Computed values

crystal  space group  functional  bandgap calculated with G0W0 [eV]  measured
Zr3PbSi4O16  C222  G₀W₀@r2SCAN  4.54  -
ZrPbSi2O8  Pmma  G₀W₀@r2SCAN  3.47  -
BaAlO4B  C2/c  G₀W₀@r2SCAN  7.67  -
germanium monoxide  Pnma  G₀W₀@r2SCAN  2.49  -
Cd3HgLi8Cl16  Pmmm  G₀W₀@r2SCAN  5.38  -
SnMgI4  C2/m  G₀W₀@r2SCAN  3.37  -
defect chalcopyrite ZnGa2Se4  I-4  G₀W₀@r2SCAN  2.95  band gap = 2.47 eV (powder, 295 K, diffuse reflectance)
TlSbO3  R-3  G₀W₀@r2SCAN  4.12  -